Computed values

Compound	Symmetry	Case	Functional	Remark	Result	measured
gas-phase reaction CrO2Cl2 → CrOCl2 + O	-	-	ωB97M(2)//PBE0-D3(BJ)	not checked against measurements; far from the other functionals	bond dissociation enthalpy at 298 K 504.9 kJ/mol	-
zinc-blende Ge0.5Si0.5	-	Sb replacing Si, ordered structure, +1 charge state	r2SCAN + T-matrix	not checked against measurements; the real, disordered material conducts heat much less well	resonant phonon-scattering frequency 2.3 THz	-
(0001)-oriented β-Si3N4 with surface concentrations of 6.0 × 10¹⁴ NH2/cm² and 6.0 × 10¹⁴ NH/cm²	-	Hf atom (bonded to 4 O, and to N of the surface) of intact adsorbed Hf(OiPr)4, coverage = 0.67/nm2	HSE06 ΔSCF on r2SCAN+rVV10 geometries	not checked against measurements; less sure for a transition metal in a compound	core-level Hf 4f7/2 binding-energy shift (relative to Hf bonded to 4 O in gaseous Hf(OiPr)4) -1.17 eV	-
a-In–Ga–Zn–O with cation ratio In:Ga:Zn = 1:3:6	-	Zn atom (bonded to 4 O at 1.91 to 2.11 Å), undefected host, quenched structure no. 2	HSE06 on r2SCAN geometries	such values missed their lab check; a learned potential made the glass; the sign means little, as η is near 1	quadrupole coupling C_Q of ⁶⁷Zn -18.9 MHz	-
gaseous Hf(OMe)4(NH2Me)	-	-	PBE0-D3(BJ)	-	dipole moment 1.71 D; HOMO energy -7.10 eV; theoretical HOMO-LUMO gap 6.78 eV; zero-point energy 609.4 kJ/mol; standard entropy at 298 K 627 J/(mol K); harmonic wavenumber of the strongest infrared band 1194 cm-1	-
Si	-	Si vacancy, net magnetization 1 μB (q = -1), 0 μB (q = -2)	DFT-r2SCAN	the spin is unsure; a lower electronic state was found; one vibration describes it poorly; such values missed their lab check	Huang Rhys factor (charge -1, from the geometry of charge -2) 8.8; effective phonon energy (charge -1, along the -1/-2 configuration coordinate) 14 meV; Huang Rhys factor (charge -2, from the geometry of charge -1) 20; effective phonon energy (charge -2, along the -1/-2 configuration coordinate) 18 meV	-
one Ru atom on free-standing pristine graphene, at 2% biaxial tension	-	-	rev-vdW-DF2 on r2SCAN+rVV10 geometries	the same calculation in r2SCAN+rVV10 missed its lab check; the saddle is unconfirmed	energy relative to the free atom (at the transition state for passing through) 4.93 eV	-
substitutional P on W sites at the WSi2(110)/TiN(111) interface (tetragonal WSi2, Ti-terminated TiN)	-	Γ = 1/0.71 atoms/nm², 4:9 interface supercell, twisted by 0.2°, TiN lattice strained 1.2% and 0.4%	DFT-PBEsol	the same calculation in r2SCAN missed its lab check; an idealized interface, with no sites tried inside the TiN; the conductor would break within itself first	Rice-Wang change in the work of separation per solute atom (negative if embrittling) (solute on the WSi2 fracture surface) -0.87 eV	-
TaPd2	Immm	-	DFT-PBEsol	-	lattice constant a 2.848 Å; lattice constant b 3.8399 Å; lattice constant c 8.3801 Å	a = 2.896, b = 3.79, c = 8.397 Å (diffraction, on the paper's own axes)
H-covered GaN(0001)-2×2 with N adatoms	-	reaction B(C2H5)3(g) + H* → B(C2H5)2* + C2H6(g) (exchange with a surface group; the molecule's C atom bonds to the surface group's H atom, and the rest of the molecule stays on the surface) at a surface N adatom, 1.05 nm² cell	RPBE//r2SCAN+rVV10	not checked against measurements	adsorption energy before reaction (negative if bound) 0.20 eV; reaction energy (from the separated reactants to the separated products) -0.67 eV; reaction energy (from the separated reactants to the adsorbed products, before desorption) -0.39 eV; desorption energy of the gaseous product -0.28 eV	-
amorphous InGaZnO4 of low density (5.53 g/cm³)	-	O atom (bonded to 2 Ga and 1 Zn; 1.83 Å from the defect) at interstitial H (charge -1; as a hydroxyl; nearest metals Ga at 2.4 Å, Zn at 2.5 Å, Zn at 2.5 Å, Zn at 2.9 Å and Ga at 3.1 Å)	LAK on r2SCAN geometries	such values missed their lab check; a learned potential made the glass; it may ionize in a larger cell; metals trap two of the electrons, and in HSE06 such forms are almost never as stable as charge +1; includes a lasting rearrangement of the glass	quadrupole coupling C_Q of ¹⁷O 3.01 MHz	-
Rh(111) with 1.0 F per nm² on its terrace	-	etch step *RhF2 + *F → RhF3(g) (the Rh is an adatom, and takes F from the terrace), 0.99 nm² cell	rev-vdW-DF2//r2SCAN+rVV10	not checked against measurements; a higher saddle may lie on the way; its electronic state is in doubt; r2SCAN+rVV10's magnetism here may be an artefact	activation barrier 0.44 eV; reverse barrier (from the adsorbed products) -0.04 eV	-
diamond-cubic Ge	Fd-3m	Se on Ge's site, net spin 0 μB at charge +2 and 1 μB at charge +1	DD-r2SCAN	such values missed their lab check	relaxation energy (charge +2, from the geometry of charge +1) 0.02 eV; Huang Rhys factor (charge +2, from the geometry of charge +1) 1.2; effective phonon energy (charge +2, along the +2/+1 configuration coordinate) 20 meV; relaxation energy (charge +1, from the geometry of charge +2) 0.02 eV; Huang Rhys factor (charge +1, from the geometry of charge +2) 1.2; effective phonon energy (charge +1, along the +2/+1 configuration coordinate) 20 meV	-
gaseous Al(tmeda)H3 in the saturated vapor over solid Al(tmeda)H3	-	chain compound of P21/c symmetry, 4 formula units per primitive unit cell	r2SCAN-D4//rev-vdW-DF2	the same calculation in rev-vdW-DF2 missed its lab check on differences between like compounds; melting and decomposition are ignored; this method overstates metal-organics' vapor pressures, on average over tenfold	mole fraction (at the temperature where the vapor pressure is 1 Torr) 1	-
gas-phase reaction P(NEt2)3 → P(NEt2)2 + NEt2	-	-	a collision-limit estimate on ωB97M-V//PBE0-D3(BJ)	not checked against measurements	log10 of an upper bound on the high-pressure rate constant in s⁻¹ (200 °C) -9.5; log10 of an upper bound on the high-pressure rate constant in s⁻¹ (300 °C) -4.1; log10 of an upper bound on the high-pressure rate constant in s⁻¹ (400 °C) -0.4	-
a-InZnO (In:Zn = 1:3)	-	O atom (bonded to 1 In and 4 Zn at 1.98 to 2.40 Å), undefected host, quenched structure no. 2	LAK on r2SCAN geometries	such values missed their lab check; a learned potential made the glass	quadrupole coupling C_Q of ¹⁷O 2.16 MHz	-
quartz-type GeO2	-	Cl–vacancy pair moving on the O sublattice, path: the lowest for long-range travel along one line, charge +1	DFT-PBEsol	a rival form or path lies close; not checked against measurements	migration volume (positive if pressure raises the barrier) -0.1 Å³; slope of the migration barrier with tensile biaxial strain in the (001) plane -18 meV/%; slope of the migration barrier with tensile strain under uniaxial stress along [100] (minimum over orientations) -12 meV/%; slope of the migration barrier with tensile strain under uniaxial stress along [100] (maximum over orientations) 6 meV/%	-
reaction cyclo[CH(SiH2)CHCHCHCH]* → (Cp)* + SiH2* on Ni/Si-terminated NiSi(111)	-	-	rev-vdW-DF2	not checked against measurements	reaction energy (each species adsorbed separately) -0.32 eV	-
loss of C2H4 from HfCl4(C2H4) to give HfCl4 in the gas phase	-	-	PBE0-D3(BJ)//ωB97X-D3(BJ)	not checked against measurements	bond dissociation energy at 0 K 0.21 eV	-
F on O's site in amorphous In-Ga-Zn oxide (In:Ga:Zn = 2:3:1)	-	Fermi level at the conduction band minimum, against ½F2 and ½O2	DFT-HSE06	a learned potential made the glass; not checked against measurements; some of its traps are shallow in r2SCAN, and may ionise in a larger cell	standard deviation over sites of the formation energy (charge -1) 0.70 eV	-
homogeneous gas-phase silylation step SiHCl3 + Si2H6 → SiH3SiHCl2 + SiH3Cl	-	-	transition-state theory with Eckart tunneling on r2SCAN-D4//ωB97X-D3(BJ)	not checked against measurements	log10 of the rate constant in cm³ molecule⁻¹ s⁻¹ (100 °C, high-pressure limit) -47.2; log10 of the rate constant in cm³ molecule⁻¹ s⁻¹ (200 °C, high-pressure limit) -40.3; log10 of the rate constant in cm³ molecule⁻¹ s⁻¹ (300 °C, high-pressure limit) -35.7; log10 of the rate constant in cm³ molecule⁻¹ s⁻¹ (400 °C, high-pressure limit) -32.5	-
SiH3I adsorbate on the silicon-terminated (112) face of tetragonal-phase WSi2	-	-	rev-vdW-DF2	this method missed its lab check	adsorption energy (negative if bound) -0.49 eV; formation energy (against SiH4(g), HI(g) and H2(g)) -1.15 eV	-
Lu5Si3	P63/mcm	r2SCAN structure	DFT-PBEsol	-	product ρλ of resistivity and mean free path (constant mean free path, along a) 36.4 ×10⁻¹⁶ Ω m²; product ρλ of resistivity and mean free path (constant mean free path, along c) 30.2 ×10⁻¹⁶ Ω m²; product ρλ of resistivity and mean free path (constant mean free path, from the conductivity's mean over directions) 34.1 ×10⁻¹⁶ Ω m²	-
gas-phase reaction [GaCl2(OH)]2 → 2 GaCl2(OH)	-	-	a collision-limit estimate on ωB97M(2)//PBE0-D3(BJ)	not checked against measurements	log10 of an upper bound on the high-pressure rate constant in s⁻¹ (200 °C) -1.9; log10 of an upper bound on the high-pressure rate constant in s⁻¹ (300 °C) 2.0; log10 of an upper bound on the high-pressure rate constant in s⁻¹ (400 °C) 4.7	-
TaN	P-6m2	Ni replacing Ta	RPBE on r2SCAN geometries	not checked against measurements	solution energy (against bulk Ni and bulk Ta) 3.16 eV	-
(101) surface of α-cristobalite SiO2 bearing 2.4 trimethylsiloxy and 2.4 OH groups per square nanometer	-	O atom (in C2HF3O2; bonded to C, and to Si of the surface) of reacted CF3COOH (turned into C3H4F3O2 (with CH3 from the slab, on Si)), coverage = 0.61/nm2	HSE06 ΔSCF on r2SCAN+rVV10 geometries	not checked against measurements; one of several forms of this termination; other products may be lower	core-level O 1s binding-energy shift (relative to O bonded to C in gaseous CF3COOH) -2.39 eV	-
gaseous Hf(CH2Ph)Cl3⁺	-	doublet, rearranged, cation of: (benzyl)trichlorohafnium	ωB97X-D3(BJ)	-	Hirshfeld charge on the Hf atom 0.60 e; Hirshfeld charge on each Cl atom -0.13 e; Hirshfeld spin population on the Hf atom 0.03; Hirshfeld spin population on each Cl atom 0.01	-
*SiBrI2 → *SiI2 + *Br on t-MoSi2(112) (tetragonal phase, Si-terminated)	-	-	RPBE//rev-vdW-DF2	not checked against measurements; a pose with a barely broken bond is lower	reaction energy (each species adsorbed separately) -0.34 eV	-
Cu native-oxide surrogate, Cu2O(100) with 5.6 bridging OH per square nanometer	-	MoO2Br2 adsorbed, A = 1.43 nm², P = 10 Pa	transition-state theory on optB88-vdW//r2SCAN+rVV10	not checked against measurements; an electron probably moves on adsorption; its electronic state is in doubt	log10 of the equilibrium fractional coverage by the intact molecule, ignoring reactions (250 °C) -4.0	-
RuAl	Pm-3m	chromium replacing ruthenium at the fault corresponding to the peak of the [001](110) GSFE curve	DFT-r2SCAN	this method probably overstates the magnetism	magnetic moment of Cr (on the site nearest the fault plane) 3.33 μB; magnetic moment of Cr (far from the fault) 3.12 μB	-
gas-phase reaction NbHF4 → NbF3 + HF	-	-	r2SCAN-D4//PBE0-D3(BJ)	not checked against measurements; a ground state's spin is unsure	reaction enthalpy at 298 K 249.6 kJ/mol	-
NbN	P-6m2	Al in solid solution, rich limits from the elemental reference phases or the onset of spontaneous vacancy formation, neglecting secondary compound phases	optB86b-vdW on r2SCAN geometries	the same calculation in r2SCAN missed its lab check	equilibrium activation energy of diffusion by Nb vacancies, from its most stable site (Nb-rich) 5.98 eV; equilibrium activation energy of diffusion by Nb vacancies, from its most stable site (N-rich) 3.31 eV	-